Calculated properties

r²SCAN+rVV10 gives GeSe [P2_13] a computed band gap of 0.84 eV. Measurements on GeSe (Pnma) find a band gap of 1.0 eV (single crystal, optical absorption).